When Ni<sub>5</sub>CoCu<sub>4</sub>Bi<sub>2</sub> (Cm) is calculated with GGA-PBEsol, the mean distance between the cobalt site and the 14 closest atoms is 2.658 Å.
When Li<sub>2</sub>TeI<sub>6</sub> (R-3) is calculated with LDA, the hole effective mass (harmonic mean over directions) is 1.052 m₀.
When Li<sub>7</sub>Cu (Pmmm) is calculated with HSEsol (remark: doubtful: the k-mesh, or the interpolation on it, may be too coarse), the near-Fermi-level density of states (DOS, window half-width ≈ 0.2 eV) is 0.344 states/eV per atom.
When Zr<sub>4</sub>NO (I4<sub>1</sub>md) is calculated with r²SCAN, the lattice constant a is 7.645 Å, the lattice parameter c is 6.601 Å, the calculated density is 6.799 g/cm3 and the mean NN distance is 2.241 Å.
When MnPtNi2N (P4/mmm) (spins parallel) is calculated with r²SCAN, the net magnetization is 0.99 Bohr magnetons per atom.
We ran r2SCAN+D3(BJ) on V<sub>2</sub>Sn<sub>3</sub>S<sub>3</sub>Se<sub>7</sub> (P3m1) and found that its heat of formation is -0.58 eV/atom.
We ran vdW-DF-cx on CaLa<sub>2</sub>IrO<sub>6</sub> (R-3) (at the lattice parameters of CaLa<sub>2</sub>CoO<sub>6</sub>) and found that its near-Fermi-level density of states (DOS, window half-width ≈ 0.2 eV) is 0.497 states/eV per atom, its near-E<sub>F</sub> spin polarization is -73.28 % and its largest atomic spin magnetic moment is 0.557 Bohr magnetons.
We ran MEAM (force field) on Mn<sub>4</sub>Fe<sub>3</sub>Ni (I4/mmm) and found that its cell volume per atom is 11.9 Å³ per atom.
When an atomically thin sheet of CoI<sub>2</sub> is calculated with HSE (remark: doubtful: this k-mesh is coarse for a metal), the CBM depth below vacuum is 3.87 eV.
When CdAl<sub>2</sub>Te<sub>4</sub> (P-42m) is calculated with r2SCAN+rVV10 (remark: doubtful), the hole effective mass (harmonic mean over directions) is 0.630 m₀.
When Pb<sub>5</sub>Sn<sub>2</sub>Te<sub>7</sub> (Immm) is calculated with r²SCAN, the cell volume per atom is 34.2 Å³ per atom.
We ran r2SCAN+D3(BJ) on C<sub>6</sub>H<sub>8</sub>O<sub>5</sub> (P2/c) and found that its cell volume per atom is 8.1 Å³ per atom. When it is measured, the volume is 8.54 Å³/atom (203 K, diffraction).